First-principles data

cuprite (cuprous oxide), +3% uniaxial strain along [111] by PET-MAD-S 1.6 (machine-learned potential) (remark: without LO-TO splitting) => highest optical phonon frequency at Γ 666 cm^-1 [expt.: unstrained Cu2O (cuprite, Pn-3m): highest zone-centre phonon = 605 cm⁻¹ (single crystal, infrared reflectance with Kramers-Kronig transformation)]
GaAlAs2 in P3m1 by DFT (r2SCAN) => lowest q = 0 optical phonon frequency ν_opt (minus sign if imaginary) 68.73 cm^-1
Sr2SnZrO6 in Fm-3m by DFT (r2SCAN) => calculated minimum direct band gap 4.982 eV
WTiSeTe3 in P3m1, at 1 GPa by rev-vdW-DF2 => cell parameter a 3.557 Å, c-axis length 13.29 Å, D_calc 7.909 g/cc, mean nearest-neighbour distance 2.680 Å, shortest center-to-vertex distance in the Te coordination polyhedron 2.735 Å, longest center-to-vertex distance in the Te coordination polyhedron 2.787 Å
ordered Hf0.25Ti0.25Zr0.5O2 in I-42m by DFT-PBE => electron effective mass 3.04 m0
HfTi7Si7Ge in Pm, +3% biaxial strain in the (001) plane by AM05 => N(E) within ~0.4 eV of EF 0.450 states/eV per atom
TiSiO4 in Pmma by DFT-PBE (remark: doubtful) => hole conductivity effective mass (directional harmonic mean) 1.341 m0
Ag1 Cu4 Rh1 in Cm by DFT-PBEsol => N(E) within ~0.2 eV of EF 0.478 states/eV per atom